Computed values

TaNb11 (Immm) / MACE-MPA-0 (machine-learned potential) / volume: 18.3 Å³/atom
MnCo7 (Fm-3m, No. 225), under an applied pressure of 3 GPa / DFT-PBEsol / volume: 10.2 Å³/atom
HfPo (F-43m, No. 216) / r²SCAN+SOC / volume: 36.4 Å³/atom [measured: HfPo (P63/mmc): volume 23.95 Å³/atom (diffraction)]
Sc3SiSe2 (C2/m), C2/m order / MACE-MPA-0 (machine-learned potential) / volume: 20.6 Å³/atom